DFT (LDA) predicts that TiAs [P6$_{3}$/mmc, #194] (-1% uniaxial deformation along [1$\bar{1}$00]) has a volume of 16 Å³ per atom.
DFT-PBE predicts that PtPdGeSi [Pm, #6] has a volume of 16 Å³ per atom.
PET-MAD-S 1.6+D3(BJ) (machine-learned potential) gives rocksalt AgBr [Fm$\bar{3}$m, #225] a volume of 24 Å³ per atom. When AgBr (Fm-3m) is measured, the volume is 24.07 Å³/atom (diffraction).
DFT-PBEsol gives HfSiC$_{2}$ [P6$_{3}$mc, #186] a volume of 13 Å³ per atom.